DFT results

trigonal Ti2C (space group R-3m); MACE-MPA-0 (machine-learned potential); volume per atom: 13 Å3/atom
FePt2Ni3 (space group P4/mmm), under biaxial strain of -2% in the (001) plane; PET-OMat-S (machine-learned potential); volume per atom: 13 Å3/atom
Sb4Se3Te3 (space group Pmn21), -1% biaxial strain in the (010) plane; PET-MAD-S 1.6+D3(BJ) (machine-learned potential); volume per atom: 30 Å3/atom
K2VAsO6 (space group Fm-3m), at p = 9 GPa; CHGNet 0.3.0 (machine-learned potential); volume per atom: 11 Å3/atom
NbRuC (space group P-62m); PET-MAD-S 1.6 (machine-learned potential); volume per atom: 12 Å3/atom
L12 Pd3Au, under biaxial strain of +2% in the (110) plane; EAM (force field); volume per atom: 16 Å3/atom
Hf2Ni3Si4 (space group Cmce), +2% biaxial strain in the (001) plane; r²SCAN; volume per atom: 14 Å3/atom
Mn5Co3 (space group I4/mmm); PBEsol; volume per atom: 10 Å3/atom
Mo2SSe2Te (space group P3m1); vdW-DF-C09; volume per atom: 21 Å3/atom
RuNi (space group P4/mmm); PBE; volume per atom: 12 Å3/atom
CdHgTe2 (space group R3m); PET-OMat-S (machine-learned potential); volume per atom: 37 Å3/atom
CdZn4S5 (space group P3m1), under biaxial strain of +2% in the (0001) plane; Stillinger-Weber (force field); volume per atom: 21 Å3/atom
CrTiCN (space group Cm), +2.4% uniaxial strain along [010]; PET-OMat-S (machine-learned potential); volume per atom: 10 Å3/atom
Hg2ZnTe3 (space group C2), +2% biaxial strain in the (100) plane; PET-OMat-S (machine-learned potential); volume per atom: 33 Å3/atom
L10 FePd (space group P4/mmm), at p = 10 GPa; PBEsol; volume per atom: 13 Å3/atom
Mg2ZnO3 (space group P-3m1); PBEsol; volume per atom: 9 Å3/atom
Ag2ScAlO4 (space group P-6m2); MACE-MPA-0+D3(BJ) (machine-learned potential); volume per atom: 13 Å3/atom
Ru4GeSi3 (space group R3); r²SCAN; volume per atom: 13 Å3/atom
ScTaInC (space group P-6m2); PBEsol; volume per atom: 16 Å3/atom
Pd; SevenNet-0 (machine-learned potential); volume per atom: 15 Å3/atom; vs expt.: volume = 14.75 Å³/atom (diffraction)
FeCoB (space group Fmmm); PBE; volume per atom: 9 Å3/atom
Ba2Eu3Ge7 (space group P-62m); PBE+U; volume per atom: 28 Å3/atom
ZnS (space group P6222); Stillinger-Weber (force field) (remark: doubtful: it relaxed to a cell whose proportions differ from the given one's by over 8%); volume per atom: 19 Å3/atom; vs expt.: ZnS (16-layer polytype, P63mc): volume = 19.78 Å³/atom (diffraction)
CrMoB8 (space group C2/m); PBEsol; volume per atom: 8 Å3/atom